Fe2IrPd (P4/mmm), (001) in-plane biaxial strain of +1.6%, no out-of-plane cell relaxation by DFT (PBE) (remark: doubtful: the average over energy may be far from the value at the Fermi level itself, and can even change the other way) → electronic density of states near the Fermi level (within about 0.4 eV) 0.818 states/eV per atom
B2NAs (P3m1) by DFT-LDA → enthalpy of formation -0.06 eV atom⁻¹
AuCu3-type ThSn3 (Pm-3m), -2% biaxial strain in the (001) plane by r2SCAN meta-GGA → volume per atom 26.5 Å³/atom [experiment: unstrained ThSn3 (Pm-3m): volume 26.31 Å³/atom (diffraction)]
TiNiSi2 (P4/mmm), -1.5% biaxial strain in the (110) plane by DFT (PBEsol) → calculated band gap 0.00 eV
AgGaSSe, isolated sheet, at the lattice parameters of InGaSSe by DFT (PBE) → electronic density of states near the Fermi level (within about 0.2 eV) 0.739 states/eV per atom
LaAs2FeO6 (R3), on the lattice of LaSb2FeO6 by HSE06 hybrid DFT → largest single-site spin moment (m_max) 4.186 μ_B
Cu2SSe (P-6m2) by DFT (PBEsol) → electronic density of states near the Fermi level (within about 0.2 eV) 0.665 states/eV per atom, mean Fermi velocity ⟨v_F⟩ 4.773 10⁵ m/s, C11 146.2 GPa, C12 104.4 GPa, C13 95.67 GPa, C33 146.3 GPa
ScInSe2Te, sheet, on the lattice of ScAsSe2Te by DFT (PBE) (remark: doubtful) → conduction band minimum below the vacuum level 5.35 eV
SnPbO2 (Cmc21), +4.5% biaxial strain in the (001) plane by r2SCAN meta-GGA → electron effective mass 0.29 m_e
CrW (Cmmm) by DFT (PBEsol) → calculated band gap 0.00 eV
ZrTiN2 (P4/mmm) by revPBE → electronic density of states near the Fermi level (within about 0.2 eV) 0.406 states/eV per atom, mean Fermi velocity ⟨v_F⟩ 7.467 10⁵ m/s
HfZr3O8 (P-4m2), under uniaxial strain of +3.6% in the [001] direction, other dimensions fixed by DFT (PBEsol) → electron effective mass 0.93 m_e